## L10 AuCu (P4/mmm)
r²SCAN results
volume: 15 Å³/atom
expt.: volume = 14.39 Å³/atom (diffraction)

## fluorite-type PtGa2 (Fm-3m), -3% biaxial strain in the (110) plane, other dimensions held
GGA-PBE results
remark: doubtful
energy relative to the unstrained cell: 26.37 meV/atom

## Hf2WCN2 (P3m1)
PET-MAD-S 1.6 (machine-learned potential) results
elastic constant C44: 142.1 GPa
Poisson's ratio (Hill average): 0.230
longitudinal speed of sound in a polycrystal: 6.033 km/s
transverse speed of sound in a polycrystal: 3.571 km/s
elastic Debye temperature: 523.4 K

## HfWN2 (P-6m2)
SevenNet-0 (machine-learned potential) results
bulk modulus: 477 GPa

## rutile SnO2 (P42/mnm)
GGA-PBEsol results
volume: 12 Å³/atom
expt.: volume = 11.91 Å³/atom (diffraction)

## tin disulfide (SnS2) (I-42d)
GGA-PBEsol results
remark: without LO-TO splitting
top optical phonon: 347 cm-1
expt.: SnS2 (P-3m1): highest zone-centre phonon = 339 cm⁻¹ (single crystal, room-temperature far-infrared reflectivity)

## sodium oxide (Na2O) (Fm-3m)
GW (G0W0@PBE) results
calculated band gap: 3.8 eV

## Al4Sb3As (P-43m)
MS2 results
remark: doubtful: it includes the strain energy of another functional's geometry
energy of formation: -0.3 eV/atom

## cubic perovskite potassium magnesium fluoride
vdW-DF-cx results
remark: without LO-TO splitting
top optical phonon: 446 cm-1
expt.: highest zone-centre phonon = 456.7 cm⁻¹ (single crystal, infrared reflectivity at room temperature)

## ScAlAs2 (P3m1)
LDA results
lowest optical phonon at the zone centre (negative if imaginary): 48.38 cm⁻¹

## TiSiC2 (P3m1)
GGA-PBEsol results
elastic Debye temperature: 684.2 K

## Hf2Pd (I4/mmm), (001) in-plane biaxial strain of -1%
r²SCAN results
density of states within about 0.2 eV of the Fermi level: 0.619 states/eV per atom
mean Fermi velocity: 4.717 10⁵ m/s
Drude plasma energy (mean over directions): 4.780 eV
Drude plasma energy (in the basal plane): 4.819 eV
Drude plasma energy (along c): 4.701 eV
resistivity times mean free path, ρλ (mean over directions): 11.92 10⁻¹⁶ Ω m²